Simulation summary

At the GGA-PBEsol level, pyroxene-type FeGeO₃(001) surface (10.0 Å thick layer) shows an electronic DOS in a window of about ±0.2 eV centered on the Fermi energy of 0.225 states/eV per atom, a spin polarisation near the Fermi level of -94.80 % and a largest on-site spin moment of 3.423 Bohr magnetons.
When MnSe (P63mc) is measured, the band gap is 3.5 eV (nanostructure, optical gap). At the HSE level, the (10-10) surface of MnSe (P63mc) (10.8 Å film) (remark: not the ground state) shows a calculated bandgap of 1.98 eV.
According to GGA-PBEsol, Pt₂AuTe₃(0001) surface (#164) (15.3 Å thick layer) has a surface energy of 0.35 J m⁻².
At the r²SCAN level, lead substituting for zirconium (site 1 of 4) in HfZr₄MoN₆ (#156) (1-in-16 replacement) shows a lattice parameter along the a axis of 3.131 Å, a unit-cell edge length c of 16.65 Å, an average distance from the dopant site to its 6 nearest neighbors of 2.501 Å and a lattice volume change on a per-atom basis of 1.470 %.
According to HSEsol, RbNaSe(100) surface (#129) (4.8 Å thick layer) has a calculated bandgap of 2.21 eV.
According to GGA-PBEsol, Ta₄SnC₂As(112̄0) surface (#187) (6.5 Å thick layer) has a surface energy of 2.44 J m⁻².
According to r2SCAN+D3(BJ), In substituting for V in HfVS4 (P-3m1) (1 in 6) has a lattice parameter along the a axis of 3.527 Å, an average distance from the dopant site to its 6 nearest neighbors of 2.613 Å and a lattice volume change on a per-atom basis of 2.950 %.
At the HSEsol level, a substitutional iron dopant in α-Sn (Fe doping level: 6.25%) shows an electronic DOS in a window of about ±0.4 eV centered on the Fermi energy of 0.190 states/eV per atom, a net spin magnetization integrated over the cell of 3.974 Bohr magnetons and a largest on-site spin moment of 3.636 Bohr magnetons.
According to HSEsol+SOC, gallium substituting for indium (site 1 of 4) in a sheet of ordered InSe₀.₇₅S₀.₂₅ (Ga doping level: 12.5%) has an ionization energy of 6.51 eV.
Measurements on undoped La4Ti3O12 (R-3) find a band gap of 3.95 eV (powder, diffuse reflectance onset). At the GW (G0W0 from r2SCAN) level, sulfur substituting for oxygen (4-fold site) in La₄Ti₃O₁₂ (#148) (1-in-24 replacement) shows a calculated width of the largest electronic gap close to E_F of 4.173 eV and a calculated ε(lowest unoccupied) − ε(highest occupied) of 4.173 eV.
According to r²SCAN, Y substituting for Nb in Nb3Au (Pm-3n) (1 in 24) has an electronic DOS in a window of about ±0.4 eV centered on the Fermi energy of 1.064 states/eV per atom.
According to PBEsol+DMFT, WMo2VSe8 (P3m1) has a maximum long-time d-shell magnetic moment in the paramagnetic phase of 0.588 Bohr magnetons and a largest instantaneous d-electron local moment of 1.878 Bohr magnetons.
At the HSE06+D3(BJ) level, a two-dimensional structure of TiSn₂TaS₈ (#10) (3-layer) (remark: doubtful) shows an electron work function of 5.73 eV.
At the r²SCAN level, neutral antimony on the sulfur site in Sc₄Sb₂PS (#10) (calculated in a cell of 32 atoms) shows an electronic DOS in a window of about ±0.4 eV centered on the Fermi energy of 0.291 states/eV per atom.
According to PET-OMAD-S (machine-learned potential), VGa₂Al₈(001) surface (#2) (20.8 Å thick layer) has a surface energy of 0.88 J m⁻².
According to TM, Ta₅VSn₂ (#115) has an electronic DOS in a window of about ±0.4 eV centered on the Fermi energy of 1.065 states/eV per atom.